ordered Mg0.75Zn0.25S in Pm-3m, (001)-plane biaxial strain: -0.75% / r²SCAN0 (remark: doubtful: the step to a band edge, which was taken from another method's bands, may not hold here) / calculated band-gap energy: 2.21 eV
ordered Hf0.5Zr0.5GeN2 in Pmm2 / MACE-MPA-0 (machine-learned potential) / ΔH_f: -0.42 eV per atom
TaAlCo4 in F-43m / PW91 / average DOS within approximately ±0.2 eV of the Fermi level: 1.214 states/eV per atom
TiZrVSi6 in P2 / GGA-PBEsol / atomic volume: 14.2 A^3/atom
La2GeBr2 in R-3m / LDA / atomic volume: 31.6 A^3/atom
VNbC2 in P-6m2, -3% biaxial strain in the (0001) plane / r²SCAN / lowest q = 0 optical phonon frequency ν_opt (minus sign if imaginary): 202.2 cm^-1
In5AlP6 in P-4m2 / LAK / m_h* (harmonic average over directions): 0.252 m_0
MgLi2 in Fd-3m / LDA / average DOS within approximately ±0.2 eV of the Fermi level: 0.526 states/eV per atom
ordered Ta0.5Nb0.5As0.5P0.5 in Imm2, under biaxial strain of -3.6% in the (010) plane, other dimensions fixed / LDA / average DOS within approximately ±0.2 eV of the Fermi level: 0.150 states/eV per atom / avg. Fermi velocity v_F: 3.830 10⁵ m/s
Tl2MoO6 in P-31m, using the In2MoO6 cell parameters / GGA-PBEsol / static ε_r: 56.5
Ni3Cu3Sn2 in Amm2 / GGA-PBE / d_max from Sn to its first coordination shell: 2.758 Å
LaTaP2Cl2 in R-3m, at 4 GPa / GGA-PBEsol / atomic volume: 20.8 A^3/atom
MgAgZn2 in Fm-3m, at 4 gigapascals / LDA / average DOS within approximately ±0.2 eV of the Fermi level: 0.230 states/eV per atom / avg. Fermi velocity v_F: 12.73 10⁵ m/s
Bi2Te3 in R-3m / GW (G₀W₀@PBEsol) / calculated band-gap energy: 0.47 eV; vs experimental value: band gap = 0.15 eV (tellurobismuthite)
LaLuCO in R3m / MACE-MPA-0 (machine-learned potential) / atomic volume: 16.4 A^3/atom
PbNb2O6 in R3, under biaxial strain of +1.5% in the (0001) plane, other dimensions fixed / GLLB-SC / calculated minimum direct energy gap: 4.785 eV
TaWC2 in Pmm2 / revPBE / average DOS within approximately ±0.2 eV of the Fermi level: 0.620 states/eV per atom / avg. Fermi velocity v_F: 3.631 10⁵ m/s
TaVSe2 in R-3m / GGA-PBE (remark: doubtful: it includes the strain energy of another functional's geometry) / ΔH_f: -0.02 eV per atom
Be12Co in I4/mmm, -1% biaxial strain in the (001) plane / r²SCAN / average DOS within approximately ±0.4 eV of the Fermi level: 0.156 states/eV per atom
zinc-blende Si0.5Ge0.5, (001)-plane biaxial strain: +1.5% / GGA-PBE (remark: without LO-TO splitting) / maximum zone-center phonon frequency (no LO-TO splitting): 392 cm^-1; vs experimental value: Si0.5Ge0.5 (diamond-type random alloy, Fd-3m): highest zone-centre phonon = 490 cm⁻¹ (film, 300 K, Raman scattering)
ordered CdS0.5Se0.5 in P6_3mc / SevenNet-l3i5 (machine-learned potential) / lowest q = 0 optical phonon frequency ν_opt (minus sign if imaginary): 28.97 cm^-1
2H-SiC, -1.5% uniaxial strain parallel to [0001] / non-SCC DFTB (tight binding) / atomic volume: 10.4 A^3/atom; vs experimental value: unstrained SiC (P63mc): volume = 10.34 Å³/atom (diffraction)
Ca2ZnH6 in I4/mmm / r²SCAN (remark: doubtful) / m_h* (harmonic average over directions): 0.346 m_0
CrTiNbN3 in P3m1, -1% biaxial strain in the (0001) plane / optB88-vdW / average DOS within approximately ±0.2 eV of the Fermi level: 0.389 states/eV per atom / DOS spin polarization near E_F: -11.15 % / largest local magnetic moment (spin contribution): 2.182 μ_B
ordered AlP0.75As0.25 in Amm2 / r²SCAN / ΔH_f: -0.71 eV per atom
CeAg2Ga2 in I4/mmm, using the CeIr2Ga2 cell parameters / GGA-PBEsol / mean nearest-neighbour distance: 2.553 Å / average distance from the Ag site to its 4 nearest neighbors: 2.504 Å
HfCoNiSi2 in I-4m2 / GGA-PBE / ΔH_f: -0.74 eV per atom
Yb in Fm-3m / GGA-PBE / atomic volume: 34.6 A^3/atom; vs experimental value: volume = 41.28 Å³/atom (diffraction)
FePt in Pm-3m / GGA-PBE (remark: not the ground state) / average DOS within approximately ±0.2 eV of the Fermi level: 1.340 states/eV per atom / avg. Fermi velocity v_F: 3.081 10⁵ m/s / DOS spin polarization near E_F: -81.30 % / largest local magnetic moment (spin contribution): 3.021 μ_B; vs experimental value: FePt (CuAuI type, P4/mmm): ordered moment = 2.8 μB (for Fe, 300 K, atomically ordered)
trigonal Se in P3_121 / GGA-PBEsol (remark: doubtful: it relaxed to a cell whose proportions differ from the given one's by over 8%) / bulk modulus: 30 GPa; vs experimental value: bulk modulus = 9.1 GPa (hexagonal, 298 K)
AgAl3 in P4/mmm / GGA-PBE / atomic volume: 16.8 A^3/atom
ordered MoS1.5Se0.5 in P-3m1, P-3m1 configuration, 5% heteroatomic pairs / r²SCAN+rVV10 (remark: doubtful: it includes the strain energy of another functional's geometry) / ΔH_f: -0.97 eV per atom